Compound & Symmetry & Case & experiment & Method & Remark & Result \\
\hline
PbMg2Cl6 & P-31m & +1.12% shear strain between [1-100] and [11-20] & - & hybrid DFT (HSE06) & - & computed smallest direct gap 5.271 eV; median energy of the optical transitions 10.64 eV; energy relative to the unstrained cell 0.318 meV/atom; shear stress 0.193 GPa \\
K3RbZnP2 & R3m & - & - & PET-MAD-S 1.6 (machine-learned potential) & - & shear modulus (Hill average) 7.77 GPa; Young's modulus (Hill average) 20.43 GPa; elastic constant C11 31.75 GPa; elastic constant C12 11.25 GPa; elastic constant C13 9.65 GPa; elastic constant C33 40.94 GPa \\
BaPbHgO2I2 & Cm & - & - & DD-r2SCANH & - & computed band gap 4.01 eV \\
SiO2 & I41/amd & - & - & MACE-MPA-0 (machine-learned potential) & - & energy relative to the Pa-3 structure -309.4 meV/atom \\
YSc2AlN4 & C2/m & +1% biaxial strain in the (010) plane & - & DFT (r2SCAN) & - & mean electron mass 0.33 electron masses \\
Ti₂ZrPb₃O₉ & Pm, No. 6 & +0.8% uniaxial strain along [001] & - & DFT (r2SCAN) & - & longest distance from Zr to its first shell of neighbours 2.423 Å; mean transverse strain -0.188 % \\
VNaAgF₆ & F4̄3m, No. 216 & - & - & LDA+U & - & net moment 0.11 μB per atom \\
In₂TlCsICl₃ & Pm, No. 6 & - & - & DFT-PBEsol & - & density 4.590 g/cm³; mean distance to the nearest neighbour 2.977 Å; lattice constant b 4.522 Å; lattice constant c 8.739 Å; β of the conventional cell 107.9 °; mean distance from the Cs site to its 6 nearest neighbours 3.500 Å \\
ordered LaFeSi₀.₅Ge₁.₅ & Pm, No. 6 & - & - & PET-OMat-S (machine-learned potential) & - & volume 19.0 Å³ per atom \\
SrBaGeAs₂ & P2₁, No. 4 & +0.75% biaxial strain in the (001) plane & - & DFT-PBEsol & - & volume 29.0 Å³ per atom \\
ordered In₀.₅Al₀.₅P & P4̄m2, No. 115 & +1% uniaxial strain along [001] & - & DFT-PBEsol & - & lattice constant a 3.993 Å; lattice constant c 5.725 Å; density 3.706 g/cm³; mean distance to the nearest neighbour 2.423 Å; shortest distance from P to its first shell of neighbours 2.387 Å; longest distance from P to its first shell of neighbours 2.530 Å \\
tetragonal Pt₂Si & - & - & volume = 15.49 Å³/atom (diffraction) & MACE-MPA-0 (machine-learned potential) & doubtful & volume 15.6 Å³ per atom \\